DFT results

## olivine lithium nickel phosphate
PBE+D3 results
remark: D3 may have made this false
spin moment per Ni atom: 1.55 μB
observed: ordered moment = 2.2 μB (for Ni, give or take 0.2, at 5 K, by neutron diffraction, on a single crystal)

## galena (lead monosulfide)
DFT-r2SCAN results
cell volume per atom: 26.6 Å³ per atom
observed: volume = 26.06 Å³/atom (250 K, diffraction)

## pyrite-type osmium(IV) sulfide
HSEsol results
unit cell dimension a: 5.570 angstrom
observed: a = 5.62 Å

## monoclinic Mg₇Si₄O₁₄(OH)₂ (space group C2)
DFT-r2SCAN results
effective isotropic shear modulus μ: 96.3 GPa
effective isotropic Young modulus Y: 237 GPa
isotropic Poisson's ratio: 0.230

## Ba2BiInS5 (space group Cmc21)
r²SCAN0 results
cell volume per atom: 27.5 Å³ per atom
observed: volume = 27.36 Å³/atom (293 K, diffraction)

## tetragonal Zr₂Co (space group I4/mcm)
BEEF-vdW results
cell volume per atom: 18.5 Å³ per atom
observed: volume = 18.62 Å³/atom (diffraction)

## hexagonal La₅Ge₃ (space group P6₃/mcm)
PET-OMATPES (a learned potential that was trained on r²SCAN), at its own relaxed structure and not DFT's results
enthalpy of formation: -0.83 eV atom⁻¹

## iridarsenite (iridium diarsenide)
r²SCAN+D3 results
unit cell dimension a: 6.060 angstrom
cell length b: 6.072 angstrom
unit-cell parameter c: 6.162 angstrom
unit cell parameter beta: 112.97 degrees
observed: a = 6.055, b = 6.072, c = 6.159 Å (powder, on the paper's own axes)

## sanmartinite (zinc tungsten oxide)
rVV10 results
cell volume per atom: 11.4 Å³ per atom
observed: volume = 11.07 Å³/atom (293 K, diffraction)

## apatite pentacalcium fluoride triphosphate
SCAN results
bulk modulus K: 98 GPa
observed: bulk modulus = 98 GPa (fluorapatite)

## antifluorite dipotassium telluride, on the r2SCAN+rVV10 structure
DFT-HSE06 results
calculated E_gap: 2.97 eV

## monoclinic Na₂CdSnS₄ (space group C2)
r²SCAN+D4 results
cell volume per atom: 27.4 Å³ per atom